Computed values

In2GaP2As (Cm) by DFT-r2SCAN → E_f -0.40 eV/atom
epsilon-Ag3Sn (Pmmn), (100) in-plane biaxial strain of -2% by DFT-r2SCAN → D(E) averaged from about 0.2 eV below to about 0.2 eV above E_F 0.253 states/eV per atom, strain energy 5.960 meV atom⁻¹, mean in-plane normal stress in the tension-positive convention -2.528 GPa
NaScW2O8 (P-3m1), lattice parameters set to NaAlW2O8 values by DD-r²SCANH → calculated lowest direct bandgap 7.217 eV, median optical transition energy 11.37 eV
As2S2Se (R3m), (0001) in-plane biaxial strain of -1% by HSE06+D3 → out-of-plane strain ε_⊥ for the (0001) orientation 0.801 %
tetragonal perovskite SRO (I4/mcm), under biaxial strain of +2.4% in the (100) plane, other dimensions fixed by vdW-DF-C09 → D(E) averaged from about 0.2 eV below to about 0.2 eV above E_F 0.545 states/eV per atom, electron spin polarization in an energy window around E_F -18.31 %, largest on-site spin moment 1.155 μB; vs measured: SrRuO3 (Pnma): ordered moment = 1.4 μB (for Ru, at a low temperature, by neutron diffraction, on a powder)
Ag3AsO4 (silver(I) arsenate) (R3c), ε = +1% along [11-20], all other strain components zero by DFT (LDA) (remark: doubtful: the gap is so narrow that the bands may be crossed or inverted) → calculated E_gap 0.06 eV; vs measured: unstrained Ag3AsO4 (P-43n): band gap = 1.6 eV (powder)
NaCuC2 (P4/mmm) by MGGAC → calculated E_gap 1.10 eV
SrSiCl6 (Fm-3m) by PET-MAD-S 1.6 (machine-learned potential) → mean atomic volume 32.9 Å3/atom
Hf3Pd4Si4 (Immm) by DFT-HSE06 → mean atomic volume 15.8 Å3/atom
C2H12F6N2Si (methylammonium hexafluorosilicate) (C2/c), under an applied pressure of 3 GPa by HSE06+D3(BJ) (remark: doubtful: this method may have relaxed the cell to another structure than the given one; without LO-TO splitting) → highest phonon wavenumber at q = 0 (without LO–TO splitting) 3472 1/cm
In2Ga3As2Sb3 (R3m), (0001) in-plane biaxial strain of -0.8% by DFT-HSE06 → calculated E_gap 0.00 eV
Sr2TiPtO6 (I4/m) by N12-SX → calculated lowest direct bandgap 2.733 eV
SrAuAs (P63/mmc) by vdW-DF-C09 → mean atomic volume 24.1 Å3/atom
WCo3Ni4 (I4/mmm) by PBEsol+DMFT → maximum long-time d-shell magnetic moment in the paramagnetic phase 1.050 μB, largest equal-time local magnetic moment of any d shell 1.680 μB, quasiparticle mass enhancement factor m*/m_b 2.471
C4H12Cl2CuN20 (P4nc) by HISS → magnetic moment per atom 0.03 μB/atom
KHgTe (C2/m) by DFT-r2SCAN → calculated lowest direct bandgap 0.747 eV